When α-sodium aluminum hexafluoride is calculated with LDA, the lattice constant a is 5.261 Å, the unit-cell parameter b is 5.497 Å, the cell length c is 9.180 Å and the crystallographic angle β is 124.50 °. As measured, it has a = 5.392, b = 5.601, c = 7.756 Å (monoclinic alpha phase, powder, 5 K, P21/n setting, neutron diffraction, on the paper's own axes).